Computed values

L12-ordered Fe3Pt
functional: EAM (force field)
average volume per atom: 11.9 Å^3/atom
experiment: volume = 14.49 Å³/atom (diffraction)

K2SnGeSb2 (P3m1), 1 + 1 superlattice
functional: PET-OMAD-S (machine-learned potential)
average volume per atom: 33.4 Å^3/atom